Calculated properties

Sr3Zr2O7 in I4/mmm was studied in GW (G0W0@r2SCAN), where its calculated band gap equals 5.44 eV.

Within HSE, monoclinic Na2Sr2MoO6 in C2/m is found to have a calculated band gap of 4.02 eV.

Within r2SCAN+U+rVV10, trigonal TlNiInBr6 in P312 is found to have a calculated band gap of 2.31 eV.

FeSnWO6 in C2/c was studied in HSE, where its calculated band gap equals 1.87 eV.

tetragonal BaRuAsF in P4/nmm was studied in HSE, where its calculated band gap equals 0.00 eV.

hexagonal zirconium(III) nitride in P63/mmc was studied in HSE, where its calculated band gap equals 0.00 eV. As measured, ZrN (Fm-3m) has a band gap of 0 eV (a metal, no gap).

Within HSE, orthorhombic calcium hydride bromide in Cmcm is found to have a calculated band gap of 5.40 eV.

monoclinic Sr2LaMn3O9 in C2/c was studied in HSE, where its calculated band gap equals 0.56 eV.

orthorhombic mercury(II) sulfide in Pmmn was studied in HSE, where its calculated band gap equals 0.90 eV. As measured, HgS (P3221) has a band gap of 2.0 eV.

rhombohedral BiNi2InO6 in R3 was studied in HSE, where its calculated band gap equals 1.47 eV.

Within HSE, monoclinic Bi2Sn4Se7 in C2/m is found to have a calculated band gap of 0.00 eV.

orthorhombic Ba3P3O10Cl in Pca21 was studied in HSE, where its calculated band gap equals 7.04 eV.

orthorhombic LiYb2F7 in Cmm2 was studied in HSE, where its calculated band gap equals 6.56 eV.

trigonal Rb2Np(PO4)2 in P-3 was studied in HSE, where its calculated band gap equals 4.03 eV.

CaScNpO6 in P-31c was studied in r²SCAN, where its calculated band gap equals 1.40 eV.

Au2O3 in Fdd2 was studied in HSE, where its calculated band gap equals 2.52 eV.

Within HSE, monoclinic MgZn2Br6 in C2/c is found to have a calculated band gap of 4.28 eV.

trigonal NaAgNpCl6 in P-31c was studied in r2SCAN+rVV10, where its calculated band gap equals 1.57 eV.

Within HSE, rhombohedral ScMoN2 in R-3m is found to have a calculated band gap of 0.00 eV.

Within HSE, monoclinic Na2Rh3O6 in C2/m is found to have a calculated band gap of 0.27 eV.

Within HSE, Sr2LaBiO6 in P21/c is found to have a calculated band gap of 3.49 eV.

Within HSE, CeAuAsO in P4/nmm is found to have a calculated band gap of 0.00 eV.

orthorhombic Pb6WO6(BO3)2 in Cmcm was studied in r2SCAN+rVV10, where its calculated band gap equals 2.60 eV.

monoclinic Rb3HoTm2O6 in C2/m was studied in HSE (remark: 4f levels left out), where its calculated band gap equals 5.14 eV.

monoclinic Fe2Pd8Si in C2/m was studied in HSE, where its calculated band gap equals 0.00 eV.

orthorhombic Mg2Rh5Ge in Pbam was studied in r²SCAN, where its calculated band gap equals 0.00 eV.

rhombohedral Na2TlLaBr6 in R3 was studied in HSE, where its calculated band gap equals 4.85 eV.

monoclinic Ca2NiMnCm2O8 in Cm was studied in r2SCAN+U, where its calculated band gap equals 1.90 eV.

orthorhombic Na4SiSe4 in Pnma was studied in HSE, where its calculated band gap equals 3.24 eV.

tetragonal Co2NiSi2 in P4/mbm was studied in HSE, where its calculated band gap equals 0.00 eV.

monoclinic YMgRhSi2 in C2/m was studied in r²SCAN, where its calculated band gap equals 0.00 eV.

monoclinic Ca2Al2SnSi6O18(OH)2·2H2O in P21/c was studied in HSE, where its calculated band gap equals 6.42 eV.